learned potential, on a structure that it relaxed and DFT didn't gives the (111) face of manganese nickel silicide (Mn<sub>3</sub>Ni<sub>2</sub>Si) (space group No. 227) an adsorption energy of N by a learned potential, on a structure that it relaxed and DFT didn't of -1.51 eV, an adsorption energy of O by a learned potential, on a structure that it relaxed and DFT didn't of -1.81 eV and an adsorption energy of N less that of O by a learned potential, on a structure that it relaxed and DFT didn't of 0.30 eV.
a learned potential, on a structure that the potential relaxed and DFT didn't gives intermetallic Nb<sub>5</sub>Ru<sub>2</sub>Bi<sub>2</sub> (space group No. 139) a volume by a learned potential, on a structure that it relaxed and DFT didn't of 19.60 Å³ per atom, a formation energy by a learned potential, on a structure that it relaxed and DFT didn't of -0.086 eV per atom and an energy above rivals by a learned potential, on a structure that it relaxed and DFT didn't of 110 meV per atom.
r²SCAN+rVV10 gives Ba<sub>4</sub>LaSbSe<sub>4</sub> (space group No. 87) a bulk modulus of 42 GPa.
r2SCAN gives the intermetallic WRu<sub>2</sub>Ir (212) surface (space group No. 123) a work function of 4.68 eV.
r²SCAN, against HSE06's band edges predicts that Ag at the Be position in wurtzite beryllium telluride (space group No. 186) has a Ag's acceptor level above the valence-band top of 0.16 eV and a defect's deepest level, from the nearer band edge of 0.16 eV.
r²SCAN+rVV10 gives K<sub>8</sub>Sr<sub>8</sub>PbSn<sub>7</sub>HCl<sub>38</sub>F (space group No. 1) an energy of formation of -2.14 eV per atom.
r²SCAN+rVV10 predicts that calcium monotelluride (space group No. 194) has a volume of 32.3 Å³ per atom. Measurements on CaTe (Fm-3m) find a volume of 31.93 Å³/atom (diffraction).
r2SCAN predicts that the (001) face of tungsten rhenium boride (WReB<sub>4</sub>) (space group No. 51) has a surface energy of 3.25 J/m².
HSE06 predicts that B<sub>25</sub>C<sub>6</sub>N<sub>25</sub> (space group No. 8) has a net moment of 0.00 μB per atom.
r2SCAN gives the (100) face of zirconium tin oxide (Zr<sub>2</sub>SnO<sub>5</sub>) (space group No. 14) an ionization potential of 5.96 eV.
RPBE gives the Ni<sub>3</sub>Ge<sub>2</sub>Si (100) surface (space group No. 14) (remark: on (100), next to Ni) a barrier to splitting gaseous H2 in RPBE of 0.67 eV and a transition-state energy for splitting H2 in RPBE of 0.67 eV.
r²SCAN+rVV10 predicts that the (111) face of cadmium zinc tin nitride (CdZn<sub>3</sub>Sn<sub>4</sub>N<sub>8</sub>) (space group No. 81) (remark: may be polar) has a surface energy of 2.06 J/m².